DFT results

Formula & Symmetry & System & Method & Remark & Result & experiment \\
\hline
MgZnSe$_{2}$ & #160 & - & DFT (PBEsol) & - & hole effective mass (harmonic mean over directions) 0.298 m_0 & - \\
Cu$_{2}$GaScO$_{4}$ & #164 & - & AM05 & - & effective mass of electrons 0.46 m_0 & - \\
InGa$_{3}$Al$_{2}$P$_{6}$ & #6 & - & GFN1-xTB (tight binding) & without LO-TO splitting & highest-frequency Γ mode without LO–TO splitting 392 cm^-1 & - \\
Sr$_{2}$TaSnO$_{6}$ & #225 & - & MACE-MPA-0 (machine-learned potential) & - & polycrystalline shear modulus in the Voigt-Reuss-Hill approximation 65.02 GPa; VRH-averaged elastic modulus E 163.5 GPa; C11 228.7 GPa; C12 54.13 GPa; C44 53.31 GPa; Poisson's ratio (Voigt–Reuss–Hill average) 0.257 & - \\
Ir3Pb & Pm-3m & - & MACE-MPA-0 (machine-learned potential) & - & formation energy per atom 0.43 eV/atom & - \\
Pb$_{2}$HfSnO$_{6}$ & #123 & - & DFT (PBE) & - & volume 14.2 Å³/atom & - \\
hexagonal Ge2Sb2Te5 & P-3m1 & +1% uniaxial strain along [1-100], other dimensions held & rev-vdW-DF2 & - & strain energy 0.743 meV/atom; uniaxial tensile stress (negative in compression) 0.815 GPa & - \\
Zn$_{2}$As$_{2}$O$_{7}$ & #12 & P = 3 GPa & GLLB-SC & - & hole effective mass (harmonic mean over directions) 1.907 m_0 & - \\
Fe$_{2}$CoNi & #123 & biaxially strained by +0.5% in the (001) plane & PET-OMat-S (machine-learned potential) & - & strain energy 0.321 meV/atom; average in-plane stress (tensile positive) 0.887 GPa & - \\
SnSiGe2 & Cm & -1% biaxial strain in the (001) plane & GFN1-xTB (tight binding) & - & volume 25.0 Å³/atom & - \\
Sr$_{3}$Hf$_{2}$NbO$_{9}$ & #123 & - & SevenNet-0 (machine-learned potential) & - & minimum optical phonon frequency ω$_{min}$ at the Γ point (imaginary modes negative) 29.72 cm^-1 & - \\
Ag$_{5}$Pb$_{2}$O$_{6}$ & #162 & - & r2SCAN meta-GGA & - & a 5.958 angstrom; lattice parameter c 6.466 angstrom; crystal density 8.768 g/cc; mean NN distance 2.169 angstrom; shortest center-to-vertex distance in the O coordination polyhedron 2.120 angstrom; distance from O to its farthest first-shell neighbor 2.312 angstrom & a = 5.932, c = 6.41 Å (diffraction) \\
Si$_{3}$Ge$_{5}$ & #215 & biaxially strained by +1% in the (001) plane & DFT-LDA & - & minimum optical phonon frequency ω$_{min}$ at the Γ point (imaginary modes negative) 90.61 cm^-1 & - \\
Mg2CdAsP & Pmm2 & -3.6% uniaxial strain along [010], other dimensions held & DFT (PBEsol) & - & strain energy 10.05 meV/atom; uniaxial tensile stress (negative in compression) -4.496 GPa & - \\
SiMoN$_{2}$ & #123 & - & DFT (PBEsol) & - & calculated bandgap energy 0.00 eV & - \\
PbGaGeH & #156 & - & DFT (PBE) & - & DOS near E$_{F}$ (about ±0.2 eV) 0.184 states/eV per atom; mean carrier speed at the Fermi energy 5.773 10⁵ m/s & - \\